HSEsol gives the rhombohedral Hg2SeTe(11-20) surface in R3m (film thickness 9.0 Å) an ionization energy of 5.6 eV. HSE06@PBE gives the wurtzite BP(11-20) surface in P63mc (film thickness 11.2 Å) a computed minimum direct energy gap of 2.252 eV. When BP (F-43m) is measured, the smallest direct gap is 4.25 eV (film, photo- and electroreflectance). vdW-DF predicts that a sheet of TiSSe in P3m1 (2 layers) has a density of states N(E) averaged over approximately E_F ± 0.2 eV of 0.220 states/eV per atom. r2SCAN+D3(BJ) gives a neutral tin vacancy (next to 5 S and 1 Se) in orthorhombic Sn2S3Se in Imm2 (24-atom supercell) a computed largest gap near E_F of 0.286 eV and a computed occupied-unoccupied gap of 0.286 eV. DFT (PBEsol) gives a neutral nickel vacancy in cubic Cu7Ni in Fm-3m (nickel-rich, 32 atoms/cell) an E_f of 1.4 eV. DFT (PBE) gives a neutral Te vacancy (site 3 of 3) in monoclinic NbTe2 in C2/m (27-atom cell, Nb-rich) (remark: doubtful: it includes the strain energy of another functional's geometry) an E_f of 1.9 eV. DFT (r2SCAN) predicts that rhombohedral Y2O3 in R-3c has a computed minimum direct energy gap of 5.174 eV. In experiments on Y2O3 (Ia-3), the band gap is 5.6 eV (approximate value). MACE-MPA-0 (machine-learned potential) gives monoclinic Li2Al2Se3S in Pm a bulk modulus B of 34 GPa. DFT (LDA) gives the 6H-ZnS(10-10) surface (film thickness 4.3 Å) an ionization energy of 5.1 eV. When ZnS (phase not stated) is measured, the ionisation energy is 7.5 eV. DFT (PBEsol) predicts that the MnP-type PdSi(0 0 1) surface (film thickness 9.1 Å) has a WF of 4.7 eV. PBE+D3(BJ) predicts that monoclinic Mo2TeS3 in Cm has an average volume per atom of 19 Å^3/atom. PBE+D3(BJ) predicts that the trigonal K2Ge2CS(11-20) surface in P3m1 (film thickness 7.0 Å) has an ionization energy of 1.7 eV.